* tetragonal ordered CdSe<sub>0.25</sub>Te<sub>0.75</sub> in I-42m, tetragonal: DFT (PBEsol) formation energy -0.42 eV/atom
* monoclinic CdO<sub>2</sub>Sn in P2<sub>1</sub>/m, monoclinic: SevenNet-l3i5+D3(BJ) (machine-learned potential) volume 16.7 Å³ per atom
* rhombohedral ordered CdI<sub>1.5</sub>Cl<sub>0.5</sub> in R-3m, rhombohedral: PBE+D3(BJ) shear modulus (VRH average) 8.35 GPa, E<sub>VRH</sub> 21.57 GPa, elastic stiffness coefficient c<sub>11</sub> 43.15 GPa, elastic stiffness coefficient c<sub>12</sub> 15.85 GPa, elastic stiffness coefficient c<sub>13</sub> 7.80 GPa
* monoclinic ordered K<sub>3</sub>Ta<sub>0.5</sub>Nb<sub>0.5</sub>O<sub>8</sub> in C2, monoclinic, (001)-plane biaxial strain: -1%: DFT (PBE) (remark: doubtful) hole conductivity effective mass (directional harmonic mean) 4.211 m0
* BaTaO3 in Pm-3m: RPBE electronic density of states near the Fermi level (within about 0.2 eV) 0.253 states/eV per atom
* ilmenite-type manganese metagermanate in R-3, rhombohedral, (0001)-plane biaxial strain: +0.8%: DFT (PBE) calculated smallest direct gap 1.134 eV
* orthorhombic N<sub>2</sub>OTi<sub>2</sub> in Cmc2<sub>1</sub>, orthorhombic: AM05+U (remark: doubtful) hole conductivity effective mass (directional harmonic mean) 2.144 m0
* rhombohedral AlInMgO<sub>4</sub> in R3m, rhombohedral, under +3% shear between [11-20] and [0001]: DFT (PBE) average nearest-neighbor distance ⟨d<sub>NN</sub>⟩ 1.959 Å, shortest bond length from In to its first coordination sphere 2.190 Å, longest In–X distance (X = first-shell neighbor) 2.234 Å
* tetragonal Ga<sub>3</sub>Zr in I4/mmm, tetragonal: DFT (PBEsol) (remark: doubtful: it includes the strain energy of another functional's geometry) formation energy -0.55 eV/atom
* trigonal ordered Sn<sub>0.25</sub>Ge<sub>0.125</sub>Si<sub>0.625</sub> in P3m1, trigonal: DFT (PBEsol) wavenumber of the lowest-lying optical phonon at the Brillouin zone centre (negative if imaginary) 31.31 1/cm
* monoclinic BGaIn<sub>2</sub>Sb<sub>4</sub> in Pm, monoclinic: PET-OMat-S (machine-learned potential) formation energy 0.16 eV/atom
* cubic bismuth ferrite (BiFeO<sub>3</sub>) in Pm-3m, cubic: PBEsol+U electronic density of states near the Fermi level (within about 0.2 eV) 0.044 states/eV per atom, spin polarization around the Fermi energy 71.67 %, maximum atom-resolved spin moment 4.508 Bohr magnetons; vs measured: BiFeO3 (R3c): ordered moment 3.8 μB (for Fe, approximate)
* monoclinic Co<sub>3</sub>Ni<sub>3</sub>Pd<sub>2</sub> in Pm, monoclinic: MACE-MPA-0 (machine-learned potential) bulk elastic modulus 191 GPa
* hcp Mg in P63/mmc, +2.25% uniaxial strain along [11-20], other dimensions held: DFT-LDA (remark: doubtful) strain energy 1.357 meV atom⁻¹
* monoclinic ordered NiGe<sub>0.5</sub>Si<sub>0.5</sub> in P2<sub>1</sub>/m, monoclinic: LDA (VWN) electronic density of states near the Fermi level (within about 0.2 eV) 0.288 states/eV per atom
* cubic silicon nitride: PBE0@PBE calculated bandgap 5.36 eV; vs measured: band gap 4.85 eV (powder, soft X-ray emission and absorption)
* rhombohedral KTe<sub>2</sub>V in R3m, rhombohedral: SevenNet-0 (machine-learned potential) (remark: without LO-TO splitting) highest optical phonon frequency at Γ 184 1/cm
* CoIrAl2 in Pmma: PET-OMat-S (machine-learned potential) formation energy -0.58 eV/atom
* Ta3WC2N2 in Cm: DFT (PBE) electronic density of states near the Fermi level (within about 0.2 eV) 0.391 states/eV per atom
* monoclinic ordered Al<sub>0.5</sub>Ga<sub>0.5</sub>P<sub>0.25</sub>As<sub>0.75</sub> in Cm, monoclinic: DFT (PBEsol) average nearest-neighbor distance at the 4-coordinate Al site 2.434 Å
* monoclinic Bi<sub>2</sub>O<sub>6</sub>ScV in C2/c, monoclinic: PBE+U lattice constant a 9.835 Å, b-axis lattice constant 5.769 Å, c-axis lattice parameter 10.12 Å, interaxial angle β in the conventional cell 109.6 deg
* Cd2HfTiO6 in R3: mBJ (remark: doubtful) CBM effective mass 1.86 m0
* L12 Fe<sub>3</sub>Pt in Pm-3m, cubic: DFT (PBEsol) volume 12.4 Å³ per atom; vs measured: volume 12.97 Å³/atom (diffraction)
* Si7Ge in P-43m: LAK calculated bandgap 1.00 eV